DFT results

crystal & space group & functional & width of each of the two Ce³⁺ emission bands at 300 K [meV] \\
\hline
AlGd$_3$O$_6$ & Cmc2$_1$, No. 36 & a calculation of Ce³⁺'s light (PBEsol ΔSCF and a learned potential's force constants) & 337 \\